First-principles data

1. mercury(II) telluride (F4̄3m, cubic), +2.4% equibiaxial strain in (001): DFT (PBEsol) (remark: without LO-TO splitting) highest Γ-point phonon frequency 107 cm⁻¹ [experiment: HgTe (zinc blende, F-43m): highest zone-centre phonon 116 cm⁻¹ (film, 1.5 K, resonant Raman scattering)]
2. Ni₂Sn₃ (P3̄m1, trigonal), at the lattice parameters of Ni₂In₃: DFT (PBEsol) theoretical band-gap energy 0.00 eV
3. Al₃CuGaInO₈ (R3m, rhombohedral), -1% equibiaxial strain in (0001): DFT (PBEsol) E(ε) − E(0) 2.021 meV per atom, mean in-plane stress σ_∥ (positive = tensile) -3.247 GPa
4. NaAgS (Cmme): DFT (PBEsol) electron effective mass 0.37 m_e